DFT-PBEsol run on monoclinic Cl2 Fe1 H4 O2 (C2/m) finished: atomic volume = 12 Å3/atom; vs experimental value: volume = 12.57 Å³/atom (diffraction)